Q: What does rev-vdW-DF2 give for CoPt₂Pd₃ [R32, No. 155]?
A: The density of states within about 0.2 eV of the Fermi level is 1.474 states/eV per atom, the spin polarisation near the Fermi level is -50.30 % and the largest spin moment on one atom is 2.054 μB.

Task: estimate the HSE06@PBE result for scheelite-type NaO₄I [I4₁/a, No. 88] (-0.5% (001) biaxial strain).
Answer: theoretical band gap 3.9 eV

Q: What does WC give for rock-salt ScN [Fm-3m]?
A: The density of states within about 0.2 eV of the Fermi level is 0.025 states/eV per atom.

Task: estimate the rSCAN result for LiCdInSe₃ [Cm, No. 8] (remark: doubtful).
Answer: hole mass (harmonic mean over directions) 0.456 m_e

Q: What does SevenNet-0 (machine-learned potential) give for Mn5Cr [Cmmm]?
A: The volume is 11 Å³/atom.

Q: What does DFT-r2SCAN give for Cd5ZnS2Te4 [P3m1] (remark: without LO-TO splitting)?
A: The highest zone-center phonon frequency is 306 cm-1.

Task: estimate the DFT-PBEsol result for VFe8 [I4/mmm] (-1.5% biaxial strain in the (001) plane) (remark: doubtful).
Answer: density of states within about 0.2 eV of the Fermi level 0.716 states/eV per atom, spin polarisation near the Fermi level 18.90 %, largest spin moment on one atom 2.141 μB, energy relative to the unstrained cell 4.789 meV/atom and mean in-plane stress, positive in tension -4.614 GPa

Task: estimate the r2SCAN+D3(BJ)-ATM result for ordered Zr₀.₅Ti₀.₅N [P2/m, No. 10].
Answer: volume 11 Å³/atom

Task: estimate the DFT-r2SCAN result for Ta2W3N5 [Amm2].
Answer: lattice constant a 2.888 Å, lattice constant b 2.890 Å, lattice constant c 25.09 Å, density 15.60 g/cm³, mean distance to the nearest neighbour 2.200 Å and shortest distance from N to its first shell of neighbours 2.186 Å

Q: What does HISS give for Mn₂P (dimanganese phosphide) [P6₃/mmc, No. 194]?
A: The elastic constant C33 is 474.9 GPa, the elastic constant C44 is 136.1 GPa, the Poisson's ratio (Hill average) is 0.287, the longitudinal speed of sound in a polycrystal is 7.521 km/s, the transverse speed of sound in a polycrystal is 4.113 km/s and the elastic Debye temperature is 618.2 K.

Q: What does PBE0 give for LiLa₂NbO₆ [R3, No. 146]?
A: The volume is 13 Å³/atom.

Task: estimate the DFT (LDA) result for Cu₃AgPb₂Te₆ [P1, No. 1] (ε_[001] = +1.5%, uniaxial).
Answer: density of states within about 0.4 eV of the Fermi level 0.535 states/eV per atom

Q: What does r2SCAN+rVV10 give for Mo3Ru4Co [Cmm2]?
A: The density of states within about 0.2 eV of the Fermi level is 0.875 states/eV per atom.

Task: estimate the DFT-r2SCAN result for Co₆PtPd [Fm-3m, No. 225].
Answer: volume 12 Å³/atom

Task: estimate the DFT-r2SCAN result for Y₂MnPt₃Si₄ [P-4m2, No. 115].
Answer: bulk modulus 167 GPa

Q: What does DFT-PBEsol give for CaCoFeGe₂ [I-4m2, No. 119] (same cell size and shape as CaIrFeGe₂)?
A: The net magnetic moment is 0.1 μB/atom.

Task: estimate the DFT-HSE06 result for Ni₇Ag [Fm-3m, No. 225] (remark: doubtful).
Answer: formation energy 0.0 eV/atom

Task: estimate the DFT-PBEsol result for UGe₂ (uranium digermanide) [Cmmm, No. 65].
Answer: net magnetic moment 0.5 μB/atom
Measurements on UGe2 (Cmmm) find a saturation moment per atom of 0.5 μB.

Task: estimate the MACE-MPA-0 (machine-learned potential) result for Mg₂ZnCdSeTe₃ [Pm, No. 6].
Answer: bulk modulus 38 GPa

Q: What does DFT-PBEsol give for Co₂Pt₂Cu₃ [C2/m, No. 12] (+1.5% (001) biaxial strain)?
A: The lattice constant a is 11.08 Å, the lattice constant b is 2.694 Å, the lattice constant c is 6.347 Å, the density is 13.18 g/cm³, the mean distance to the nearest neighbour is 2.505 Å and the shortest distance from Cu to its first shell of neighbours is 2.462 Å.

Q: What does GAM give for ZrMoSi [Pnma, No. 62]?
A: The volume is 16 Å³/atom.

Task: estimate the HSE06+BSE result for C₆H₅ClN₂ [P-1, No. 2].
Answer: binding energy of the lowest direct exciton 1.143 eV and energy of the lowest bright exciton 2.402 eV

Q: What does HSE12 give for antiperovskite Cr₃SnN?
A: The theoretical band gap is 0.0 eV.

Task: estimate the rVV10 result for Ag₂IrBr₆ [R-3, No. 148].
Answer: formation energy -0.6 eV/atom

Q: What does DFT-r2SCAN give for Mg₄SnSiO₈ [P3m1, No. 156] (ε_[1-100] = -1%, uniaxial)?
A: The mean transverse strain is 0.352 %.

Task: estimate the DFT-r2SCAN result for Sc₂Ni₆B [Fm-3m, No. 225] (+2.4% strain along [110], no Poisson relaxation).
Answer: density of states within about 0.2 eV of the Fermi level 0.650 states/eV per atom, energy relative to the unstrained cell 3.325 meV/atom and uniaxial stress, positive in tension 4.177 GPa

Task: estimate the DFT-HSE06 result for RbCrVCl₆ [P-31c, No. 163] (+1% (0001) biaxial strain).
Answer: strain normal to the (0001) plane -0.986 %

Task: estimate the HISS result for Ca6Tl2O [Fm-3m].
Answer: volume 28 Å³/atom

Q: What does DFT-PBEsol give for CdP₂ (cadmium diphosphide) [Pna2₁, No. 33] (at 2 GPa)?
A: The volume is 22 Å³/atom.
In experiments on CdP2 (Pna21) at ambient pressure, the volume is 23.07 Å³/atom (diffraction).

Q: What does DFT-r2SCAN give for Ca₂HfNb₃Ir₄ [C222, No. 21] (at 2 GPa)?
A: The density of states within about 0.2 eV of the Fermi level is 0.353 states/eV per atom.

Q: What does DFT-PBEsol give for Ti6C3S2 [C2/m] (+2% biaxial strain in the (100) plane, other dimensions held)?
A: The density of states within about 0.4 eV of the Fermi level is 0.526 states/eV per atom, the energy relative to the unstrained cell is 11.16 meV/atom and the mean in-plane stress, positive in tension is 6.688 GPa.

Q: What does DFT-PBEsol give for CaAs [Fm-3m, No. 225]?
A: The volume is 26 Å³/atom.
Experimentally, CaAs (P-62m) has a volume of 26.39 Å³/atom (diffraction).